We ran PBE+U on ilmenite-type MnNiO3 in R-3 and found that its cell volume per atom is 9.9 Å³ per atom.
When HfZr₂TiO₈ in P-42m (-0.75% uniaxial strain along [001]) is calculated with SevenNet-l3i5 (machine-learned potential), the cell volume per atom is 11.1 Å³ per atom.
We ran DFT-PBEsol on AlNbO2Se2 in Cmmm and found that its cell volume per atom is 15.2 Å³ per atom.
When BaSrVSnO6 in P3m1 is calculated with PBE+U, the cell volume per atom is 15.5 Å³ per atom.
When CuBiPI in R3m is calculated with PET-OMat-S (machine-learned potential), the cell volume per atom is 27.1 Å³ per atom.
We ran PBE+D3(BJ) on Cd2SnZnO4 in Amm2 and found that its cell volume per atom is 13.9 Å³ per atom.
We ran MACE-MPA-0 (machine-learned potential) on ScBiMn₂O₆ in R3 (+2.4% uniaxial strain along [0001]) and found that its cell volume per atom is 12.4 Å³ per atom.
When B1 calcium sulfide (at 6 GPa) is calculated with DFT (r2SCAN), the cell volume per atom is 21.4 Å³ per atom. Experiment gives CaS (Fm-3m) at ambient pressure a volume of 23.03 Å³/atom (diffraction).
When 1T-platinum diselenide in P-3m1 (+1.5% biaxial strain in the (0001) plane) is calculated with optB88-vdW, the cell volume per atom is 21.9 Å³ per atom. Measurements on unstrained PtSe2 (P-3m1) find a volume of 20.18 Å³/atom (diffraction).
We ran PBE+D3(BJ) on BiSb₇Te₁₂ in R3m (-1% biaxial strain in the (0001) plane) and found that its cell volume per atom is 31.4 Å³ per atom.
When HfSi2O6 in C2 is calculated with DFT-PBE, the cell volume per atom is 16.2 Å³ per atom.
When L12 Fe₃Ga in Pm-3m (no spin) is calculated with DFT (LDA), the cell volume per atom is 10.5 Å³ per atom. When Fe3Ga (Pm-3m) is measured, the volume is 12.45 Å³/atom (diffraction).